Calculated properties

compound & symmetry & case & theory & remark & result & experiment \\
\hline
Na4CuP2 & R-3m & - & r²SCAN & - & mean atomic volume 23.7 Å^3/atom & - \\
WMn2GaB4 & Pmmm & - & PET-OMat-S (machine-learned potential) & - & Hill shear modulus 107.4 GPa; modulus of elasticity (Hill average) 275.9 GPa; Poisson's ratio (Hill) 0.285; polycrystalline longitudinal elastic wave velocity vl 6.283 km/s; transverse wave speed cT in a polycrystalline solid 3.447 km/s; θD from the mean sound velocity 543.2 K & - \\
alpha-gallium sesquioxide & - & (10-10) biaxial strain, ε = +2.4% & GFN1-xTB (tight binding) & - & mean atomic volume 10.7 Å^3/atom & unstrained Ga2O3 (C2/m): volume = 10.44 Å³/atom (273 K, diffraction) \\
ScOBr & Pmmn & - & HSE06+D3(BJ) & doubtful & electron effective mass 1.53 m0 & - \\